With PET-MAD-S 1.6 (machine-learned potential), we obtain for In3GaAs2Sb2 [Pmm2, no. 25] an average volume per atom of 30.1 A^3/atom. With GGA-PBEsol, we obtain for ZrIrNi2Si4 [Pm, no. 6] an average volume per atom of 13.9 A^3/atom. Calculations on MgZn4S5 [R3m, no. 160] with GGA-PBE yield an average volume per atom of 20.7 A^3/atom. Calculations on γ-Nb4N3 with GGA-PBEsol yield an average volume per atom of 11.6 A^3/atom. With PET-OMAD-S (machine-learned potential), we obtain for Ti2NbN3 [I4/mmm, no. 139] an average volume per atom of 9.7 A^3/atom. With r²SCAN, we obtain for TlBiTe2 [R-3m, no. 166] an average volume per atom of 35.7 A^3/atom. With LDA, we obtain for CdI2-type HfS2 an average volume per atom of 20.6 A^3/atom. With GGA-PBEsol, we obtain for AlV2Re [Fm-3m, no. 225] an average volume per atom of 13.6 A^3/atom. Calculations on Ge3Si [P6_3mc, no. 186] with PET-OMat-S (machine-learned potential) yield an average volume per atom of 22.9 A^3/atom. Calculations on BaSeS3 [P21/m] with SevenNet-l3i5 (machine-learned potential) yield an average volume per atom of 29.0 A^3/atom. Calculations on In2Ga2AlAs5 [R3m, no. 160] with PET-OMAD-S (machine-learned potential) yield an average volume per atom of 25.0 A^3/atom. Calculations on TiSnSi8C10 [Pm, no. 6] with LDA yield an average volume per atom of 10.9 A^3/atom. With PBE+D3(BJ), we obtain for epsilon-GaSe an average volume per atom of 24.5 A^3/atom. Measurements on it find a volume of 24.14 Å³/atom (diffraction). Calculations on Sr2HfO4 [Pbam, no. 55] with SevenNet-l3i5 (machine-learned potential) yield an average volume per atom of 15.1 A^3/atom. Calculations on Cd2TeSe [P-4m2, no. 115] with GGA-PBEsol yield an average volume per atom of 31.1 A^3/atom. Calculations on Li2TaNbO6 [R3, no. 146] with GGA-PBE yield an average volume per atom of 10.8 A^3/atom.